At the r2SCAN level, Mg4TaNbN6 in C2 shows a volume of 10 Å³ per atom. According to r2SCAN, ThPt5 in #216 has a volume of 18 Å³ per atom. According to r2SCAN+rVV10, YSi (yttrium monosilicide) in #63 has a volume of 22 Å³ per atom. According to r2SCAN+rVV10, Rb2YHfO3N in #64 has a volume of 16 Å³ per atom. At the r2SCAN level, NaRhSi in P4/nmm shows a volume of 19 Å³ per atom. At the PBE0 level, MgGa2GeO6 in #146 shows a volume of 10 Å³ per atom. At the r2SCAN+rVV10 level, CsZr4N5 in #160 shows a volume of 14 Å³ per atom. According to r2SCAN, BaCaZn in #129 has a volume of 36 Å³ per atom. According to r2SCAN+rVV10, ScOF (scandium oxide fluoride) in #84 has a volume of 12 Å³ per atom. Measurements on ScOF (P21/c) find a volume of 11.46 Å³/atom (diffraction). According to r2SCAN, CsAg2VSe3S in #40 has a volume of 30 Å³ per atom. At the r2SCAN+rVV10 level, BaTaO3 in Pm-3m shows a volume of 14 Å³ per atom. At the r2SCAN level, MoB2O6 in #13 shows a volume of 12 Å³ per atom. According to r2SCAN, Ca3PbS4 in P21/m has a volume of 24 Å³ per atom. At the r2SCAN level, Li2PoO4 in P4122 shows a volume of 12 Å³ per atom. According to r2SCAN+U, CaNi4O8 in #166 has a volume of 12 Å³ per atom. At the HSE06+D3 level, TlPbCdIn5(OH)16F8 in #2 shows a volume of 11 Å³ per atom. At the r2SCAN level, LiGdZn14Ge16As24P8 in #1 shows a volume of 22 Å³ per atom. At the r2SCAN level, Zr5Al13Ge2 in #71 shows a volume of 17 Å³ per atom. According to HSE06, LiBaLaWO6 in #4 has a volume of 13 Å³ per atom. At the r2SCAN+rVV10 level, W2Te2SeS in P-1 shows a volume of 23 Å³ per atom. According to r2SCAN, DyNi4Si in #65 has a volume of 13 Å³ per atom. At the r2SCAN level, Ru16B16H in P-6m2 (no spin) shows a volume of 10 Å³ per atom. According to r2SCAN, IrSn4 in P3121 (no spin) has a volume of 23 Å³ per atom. Experiment gives IrSn4 (I41/acd) a volume of 22.66 Å³/atom (diffraction). According to r2SCAN, VMn2Ir3Au2 in #51 has a volume of 15 Å³ per atom.